With PBEsol, we obtain for Ta2Cr3Mn (R-3m) (on the lattice of Ta2V3Mn) (remark: without LO-TO splitting) a top optical phonon of 351 cm⁻¹. Calculations on Ga3CuAs2Se2 (P-4m2) with r²SCAN yield a lowest optical phonon at the zone centre (negative if imaginary) of 56.35 cm⁻¹. Calculations on manganese(II) hexafluorotitanate (R-3) with B3PW91 yield a net moment of 0.62 μB per atom. With WC, we obtain for ilmenite-type zinc metagermanate (R-3) (remark: doubtful: it includes the strain energy of another functional's geometry) an energy of formation of -1.62 eV per atom. With LDA, we obtain for AlLu (Pm-3m) a bulk modulus of 78 GPa. Calculations on CsRbCdZn2O4 (Cm) with PBEsol yield a mean electronic relative permittivity of 4.272 and a long-wavelength refractive index (mean over directions) of 2.067. With HSE06+BSE, we obtain for tetrafluoromethane phase II a binding energy of the lowest direct exciton of 3.405 eV, an energy of the lowest bright exciton of 9.573 eV and a refractive index at 589 nm with excitons of 1.336. With HSE06, we obtain for double perovskite tricalcium tungstate ((100)-plane biaxial strain: +1.2%) (remark: without LO-TO splitting) a top optical phonon of 820 cm⁻¹. Experimentally, unstrained Ca3WO6 (P21/c) has a highest zone-centre phonon of 811 cm⁻¹ (powder, Raman). Calculations on CrBa2SbO6 (Fm-3m) ((111)-plane biaxial strain: +0.75%) with HSE06 yield a net moment of 0.30 μB per atom. With SOGGA, we obtain for YLuZnIn (I4/mmm) an energy of formation of -0.43 eV per atom. With LDA, we obtain for Al4V2Y (I4/mmm) a calculated band gap of 0.00 eV. With PBEsol+D3(BJ), we obtain for BeLiP (P4/nmm) a mean electron mass of 0.31 electron masses. Calculations on In4P2AsSb (P-4m2) with PET-OMAD-S (machine-learned potential) (remark: without LO-TO splitting) yield a top optical phonon of 301 cm⁻¹. With WC+SOC, we obtain for CuRh2 (I4/mmm) (constrained to the Au2Cu lattice) a density of states within about 0.2 eV of the Fermi level of 1.717 states/eV per atom and a mean Fermi velocity of 2.359 10⁵ m/s. With PBEsol, we obtain for Nb2V (I4/mmm) a density of states within about 0.2 eV of the Fermi level of 1.553 states/eV per atom, a mean Fermi velocity of 3.981 10⁵ m/s, a Drude plasma energy (mean over directions) of 7.384 eV, a Drude plasma energy (in the basal plane) of 7.733 eV, a Drude plasma energy (along c) of 6.630 eV and a resistivity times mean free path, ρλ (mean over directions) of 4.588 10⁻¹⁶ Ω m². Calculations on MgCd3Se4 (R3m) with PBEsol (remark: without LO-TO splitting) yield a top optical phonon of 291 cm⁻¹.